DFT results

Experimentally, unstrained CoPd (alloy, Fm-3m) has a saturation moment per atom of 1.165 μB (magnetic induction). With GGA-PBEsol, we obtain for CoPd (P6̄m2, #187) (+1.2% [112̄0] uniaxial strain) a net magnetic moment μ of 1.1 Bohr magnetons per atom.

Calculations on CdH₈Mg₂Sr (P3̄m1, #164) with optB88-vdW yield a hole eff. mass (directional harmonic avg.) of 1.605 m_0.

Calculations on Ti3VO8 (Cmmm) with GGA-PBEsol yield a V/N of 10 Å3/atom.

With GGA-PBEsol, we obtain for GeO₈SiSn₂ (C2, #5) a calculated smallest direct gap of 2.634 eV.

Calculations on TiSi (Cmmm) (+1.5% biaxial strain in the (001) plane) with r²SCAN (remark: doubtful) yield a strain energy Es of 3.806 meV atom⁻¹.

With GGA-PBEsol, we obtain for CdInPbPt (F4̄3m, #216) a volumetric mass density of 12.24 g/cm^3, a nearest-neighbor distance averaged over all atoms of 3.027 Å, a unit-cell edge length a of 6.991 Å and a ⟨d⟩ from the Cd site to its 8 NNs of 3.027 Å.

In the lab, unstrained ClNSr2 (R-3m) shows a volume of 22.81 Å³/atom (diffraction). Calculations on ClNSr₂ (R3̄m, #166) ((0001) biaxial strain, ε = -1.5%) with LAK yield a V/N of 23 Å3/atom.

Calculations on B₂Mo₅Si (I4/mcm, #140) ((001) biaxial strain, ε = +1.2%) with GGA-PBEsol yield a D(E) averaged from about 0.4 eV below to about 0.4 eV above EF of 0.623 states/eV per atom, a strain energy Es of 5.332 meV atom⁻¹ and a half-trace of the in-plane stress tensor (compression negative) of 5.403 GPa.

Calculations on LaNi2Sn2 (I4/mmm) with WC yield a calculated bandgap of 0.0 eV.

With CHGNet 0.3.0 (machine-learned potential), we obtain for Hg2SSe (P-4m2) a V/N of 29 Å3/atom.

Calculations on CoPdPt (P3m1, #156) (at the lattice parameters of CoPdNi) with r²SCAN yield a net magnetic moment μ of 0.9 Bohr magnetons per atom.

Calculations on AuCrNa₄O₅ (Cmcm, #63) with PBE+U yield a V/N of 14 Å3/atom.